DFT results

## Ru2IrNi2Al5 [P4mm], -3% uniaxial strain along [100]
r2SCAN results
cell volume per atom: 12.6 A^3/atom

## trigonal Rb2LiAlH6 [P-3m1, #164]
r2SCAN results
cell volume per atom: 14.5 A^3/atom

## MgLa2Y [P4mm], +1.6% biaxial strain in the (001) plane
SCAN results
cell volume per atom: 32.7 A^3/atom

## orthorhombic Ca2SnSe2S2 [Pbam, #55]
r²SCAN+D3(BJ)-ATM results
cell volume per atom: 24.1 A^3/atom

## monoclinic H2SO4 [C2/c, #15]
r²SCAN+D3(BJ) results
remark: doubtful
cell volume per atom: 10.5 A^3/atom
lab value: volume = 11.15 Å³/atom (diffraction)

## trigonal Ir2Cd3 [P-3m1, #164]
r2SCAN results
cell volume per atom: 19.3 A^3/atom

## rhombohedral AlB4N3P2 [R3m, #160]
PET-OMAD-S (machine-learned potential) results
cell volume per atom: 9.1 A^3/atom

## rhombohedral HfS2 [R-3m, #166], +0.5% axial strain in the [0001] direction
vdW-DF-C09 results
cell volume per atom: 22.0 A^3/atom

## orthorhombic B4AlSb3As2 [Imm2, #44], +0.75% axial strain in the [001] direction
PBEsol results
cell volume per atom: 17.7 A^3/atom

## orthorhombic Ca2MgTe3 [Cmcm, #63]
PET-OMAD-S (machine-learned potential) results
cell volume per atom: 36.0 A^3/atom

## wurtzite ZnSe [P6_3mc, #186]
Stillinger-Weber (force field) results
cell volume per atom: 22.8 A^3/atom
lab value: volume = 22.39 Å³/atom (diffraction)

## Au3SnSb2 [Fmmm]
PBEsol results
cell volume per atom: 22.6 A^3/atom

## Fr2AgGaF6 [Fm-3m], +0.75% biaxial strain in the (111) plane
r²SCAN+D3(BJ)-ATM results
cell volume per atom: 17.6 A^3/atom

## orthorhombic SrPdSb [Cmcm, #63]
PET-OMAD-S (machine-learned potential) results
cell volume per atom: 26.6 A^3/atom

## Ag2AuIn [P4/mmm]
r2SCAN results
cell volume per atom: 18.4 A^3/atom

## cubic Cu2Ge [Fm-3m, #225]
HSE06 results
cell volume per atom: 15.2 A^3/atom

## monoclinic ordered Zr0.75Ti0.25Si [Cm, #8]
PBEsol results
remark: doubtful: it relaxed to a cell whose proportions differ from the given one's by over 8%
cell volume per atom: 16.6 A^3/atom

## rhombohedral ordered Si0.5Ge0.5 [R-3m, #166], -0.75% isotropic strain within the (0001) plane
Tersoff (force field) results
cell volume per atom: 21.0 A^3/atom

## trigonal ZrNiAgAl [P-3m1, #164]
LDA results
cell volume per atom: 15.8 A^3/atom

## tetragonal MgSO4 [I4_1/amd, #141]
r2SCAN results
cell volume per atom: 10.1 A^3/atom
lab value: MgSO4 (Pnma): volume = 11.39 Å³/atom (300 K, diffraction)

## tetragonal ordered ZnGe0.5Si0.5P2 [I-4, #82]
r²SCAN+D3(BJ)-ATM results
cell volume per atom: 19.2 A^3/atom

## tetragonal Rb2CrF5 [P4/mmm, #123]
HSE03 results
cell volume per atom: 19.4 A^3/atom
lab value: Rb2CrF5 (Pnma): volume = 16.11 Å³/atom (diffraction)

## trigonal SrBi2O6 [P-31m, #162], at a pressure of 3 GPa
PBEsol results
cell volume per atom: 15.3 A^3/atom
lab value: SrBi2O6 (P-31m) at ambient pressure: volume = 15.77 Å³/atom (diffraction)

## layered LiMoO2 [R-3m, #166]
r2SCAN results
cell volume per atom: 8.9 A^3/atom

## HIrSSe [R3m]
r2SCAN results
cell volume per atom: 18.6 A^3/atom

## trigonal ordered LiNbSe1.5Te0.5 [P3m1, #156]
MS-PBEl results
cell volume per atom: 19.3 A^3/atom

## tetragonal ZrZnSn2 [P4/mmm, #123]
OFR2 results
cell volume per atom: 20.7 A^3/atom

## monoclinic Al2S2Te [C2/m, #12]
PET-MAD-S 1.6+D3(BJ) (machine-learned potential) results
cell volume per atom: 23.4 A^3/atom

## tetragonal CaSnAs2 [I-42d, #122]
r2SCAN results
cell volume per atom: 29.8 A^3/atom

## fct CoPt
HSEsol results
remark: doubtful: the cell isn't fully relaxed
cell volume per atom: 13.8 A^3/atom
lab value: volume = 13.34 Å³/atom (diffraction)

## tetragonal Cu4Co4Pt2MnNi [I4/mmm, #139]
MACE-MPA-0 (machine-learned potential) results
cell volume per atom: 12.6 A^3/atom

## antifluorite Mg2Si
AM05 results
cell volume per atom: 21.1 A^3/atom
lab value: volume = 21.22 Å³/atom (diffraction)